ZnCdP2S6, sheet, +2% biaxial strain in its plane; GLLB-SC; hole mass (harmonic mean over directions) 0.829 m_e
Cd1 Li1 O4 P1 [Pnma], under uniaxial strain of -2.25% in the [100] direction, other dimensions fixed; GGA-PBEsol (remark: doubtful); hole mass (harmonic mean over directions) 2.551 m_e
Cd4 Cu1 P3 [P-6m2], under an applied pressure of 1 GPa; r²SCAN; calculated band gap 0.00 eV
O2 V1, two-dimensional structure; LDA (VWN); magnetic moment 0.17 μB per atom
N5 V1 W4 [I4/m], under an applied pressure of 4.5 GPa; GGA-PBE (remark: doubtful); density of states within about 0.2 eV of the Fermi level 0.523 states/eV per atom; largest spin moment on one atom 1.638 μB
C2 Hf1 Si1 [P3m1]; MACE-MPA-0 (machine-learned potential); formation energy -0.02 eV per atom
Cd1 S1 Se1 Sn1, two-dimensional structure, +0.8% equibiaxial in-plane strain; GGA-PBEsol; lowest optical phonon at the zone centre (negative if imaginary) 61.62 cm⁻¹
Li4 O8 Se1 Te1 [Amm2], biaxially strained by -3% in the (001) plane; GGA-PBEsol (remark: doubtful); hole mass (harmonic mean over directions) 2.094 m_e
PdAu2In3 [R3m], at 4 GPa; r²SCAN; calculated band gap 0.00 eV
LiNbO3-type MnSnO3; PET-OMat-S (machine-learned potential); bulk modulus 152 GPa; vs expt.: MnSnO3 (perovskite, Pnma): bulk modulus 196 GPa (powder, isothermal, high-pressure phase, extrapolated to zero pressure, K' assumed 4, diamond anvil cell XRD)
Zn4GeSiO8 [I-4]; rigid-ion Morse (force field); elastic constant C44 69.06 GPa; Poisson's ratio (Hill average) 0.363; longitudinal speed of sound in a polycrystal 6.218 km/s; transverse speed of sound in a polycrystal 2.884 km/s; elastic Debye temperature 425.9 K
monoclinic BaBiO3 [C2/m], +2.25% shear, axes [010] and [001]; GGA-PBEsol; energy relative to the unstrained cell 0.902 meV/atom; shear stress 0.811 GPa
Au1 Br2 Na1 [R-3m], under an applied pressure of 2 GPa; HSE06@PBE; calculated smallest direct gap 2.103 eV
ordered GaTe0.5Se0.25S0.25 [P3m1]; SevenNet-l3i5+D3(BJ) (machine-learned potential); elastic constant C44 5.96 GPa; Poisson's ratio (Hill average) 0.338
Co3 Pd1 Si4 [R3]; PET-OMat-S (machine-learned potential) (remark: without LO-TO splitting); highest zone-center phonon 394 cm⁻¹
Hf1 O4 Si1 [I41md]; TPSS (remark: doubtful: it includes the strain energy of another functional's geometry); formation energy -2.99 eV per atom; vs expt.: Hf1 O4 Si1 (I41/amd): formation enthalpy -2050 kJ/mol (powder, 298 K, drop solution calorimetry)